First-principles data

Compound  Symmetry  Method  Volume per atom [Å3/atom]  measured
rubidium strontium copper chloride (Rb3SrCu2Cl9)  P-3m1  r2SCAN+rVV10  26.1  -
Sc4Pt5 intermetallic  P63/mcm  r2SCAN meta-GGA  17.5  -
Fe5Ni6Ga  Immm  r2SCAN meta-GGA  11.3  -
lanthanum yttrium zirconium phosphide (La2YZrP4)  P2/m  r2SCAN meta-GGA  23.8  -
C32H32ClN4O4Ru2  I-4  r2SCAN+rVV10  9.6  -
LaY2In2 intermetallic  Cmcm  r2SCAN meta-GGA  29.7  -
cesium copper fluoride (CsCuF5)  Immm  r2SCAN meta-GGA  16.2  -
Rb2PmUTe4  P2/m  r2SCAN+rVV10  38.7  -
CuCsBrF2  Cmcm  r2SCAN meta-GGA  21.7  -
mercury phosphide (HgP)  R-3m  r2SCAN+rVV10  23.0  -
Sr3Cu intermetallic  Cmcm  r2SCAN+rVV10  40.6  -
CrRu intermetallic  P63/mmc  r2SCAN meta-GGA  12.6  -
cesium thallium phosphide (Cs2TlP)  Imm2  r2SCAN+rVV10  42.0  -
Mg2AuZn intermetallic  P4/mmm  r2SCAN meta-GGA  17.4  -
YAu7Al5 intermetallic  Imm2  r2SCAN meta-GGA  17.4  -
terbium nickel carbide (Tb4Ni13C4)  Cmmm  r2SCAN meta-GGA  12.7  -
Na3LaP2  P-3m1  r2SCAN meta-GGA  22.5  -
hafnium vanadium telluride (Hf2VTe4)  C2/m  r2SCAN+rVV10  25.6  -
strontium platinum antimonide (SrPt2Sb2)  I4/mmm  r2SCAN meta-GGA  24.1  -
VRaSi2O7  I4/mmm  r2SCAN+U  13.3  -
rubidium lanthanum neptunium oxide (Rb4LaNp3O12)  Im-3m  r2SCAN meta-GGA  16.6  -
cesium potassium scandium bromide (Cs2KScBr6)  Fm-3m  r2SCAN+rVV10  36.8  -
TiRuPtAl intermetallic  I-4m2  r2SCAN meta-GGA  14.4  -
cesium thallium telluride (CsTlTe)  C2/m  r2SCAN+rVV10  46.2  -
m = 5 monophosphate tungsten bronze (W5O19P2)  P21/c  r2SCAN+U  13.8  W5O19P2 (P21): volume = 13.65 Å³/atom (diffraction)
Ni6PdPt5 intermetallic  Immm  r2SCAN meta-GGA  13.1  -
AgPO3  P21/c  r2SCAN meta-GGA  13.2  volume = 13.11 Å³/atom (diffraction)
alpha-Fe2O5P  -  r2SCAN+U  11.2  Fe2O5P (I41/amd): volume = 11.08 Å³/atom (293 K, diffraction)
Mn(NH2SO3)2·4H2O  P21/c  r2SCAN+U+rVV10  8.8  -
kesterite-type copper cobalt tin selenide  -  r2SCAN meta-GGA  22.6  Cu2CoSnSe4 (I-42m): volume = 22.72 Å³/atom (diffraction)
BaLa2Pt9 intermetallic  R-3m  r2SCAN meta-GGA  19.7  -
Ca3Br5Cl  Cmmm  r2SCAN+rVV10  32.1  -